DFT results

formula, space group, theory, result, lab value
hexagonal InTm2, P63/mmc, PBEsol, lattice constant a 5.299 angstrom; lattice parameter c 6.746 angstrom; ρ 9.166 g/cm3; mean nearest-neighbour distance 3.164 angstrom; mean bond length at the Tm site for 11-fold coordination 3.412 angstrom, "a = 5.274, c = 6.621 Å (diffraction)"
orthorhombic HgPb2SeTe2, Imm2, PBEsol, heat of formation -0.3 eV per atom, -